Computed values

PBEsol run on rutile-type RuO₂, at p = 3 GPa finished: electronic DOS in a window of about ±0.2 eV centered on the Fermi energy = 0.549 states/eV per atom, ħω_p (directional average) = 3.675 eV, in-plane Drude plasma frequency = 3.681 eV, unscreened plasma frequency along c = 3.664 eV, orientation-averaged ρλ product = 11.64 10⁻¹⁶ Ω m², product of resistivity and electron mean free path in the ab plane = 11.85 10⁻¹⁶ Ω m² [lab value: RuO2 (P42/mnm): plasma energy = 3.16 eV (in the basal plane, for light polarised along a, at 10 K and at room temperature, from optical reflectivity, on a single crystal); RuO2 (P42/mnm) at ambient pressure: plasma energy = 5.22 eV (Drude term of Drude-Lorentz fit, bulk)]